First-principles data

compound & symmetry & functional & remark & volume per atom [Å³/atom] & expt. \\
\hline
WMoO₆ & No. 99 & SevenNet-l3i5 (machine-learned potential) & - & 14.5 & - \\
GeCSi4 & P-1 & PET-OMAD-S (machine-learned potential) & - & 16.6 & - \\
LiRuIn₂ & No. 225 & PET-MAD-S 1.6 (machine-learned potential) & - & 16.9 & volume = 16.69 Å³/atom (diffraction) \\
SrAlGe & P-6m2 & SevenNet-l3i5 (machine-learned potential) & - & 25.8 & - \\
Mg₃Zn₂CdO₆ & No. 6 & MACE-MPA-0 (machine-learned potential) & - & 13.0 & - \\
Fe₃Rh₃SiGe₂ & No. 174 & SevenNet-l3i5 (machine-learned potential) & - & 14.2 & - \\
TiHf₂NbO₈ & No. 12 & AM05 & doubtful & 11.8 & - \\
In₄Se₃S & No. 6 & PBE+D3(BJ) & - & 28.5 & - \\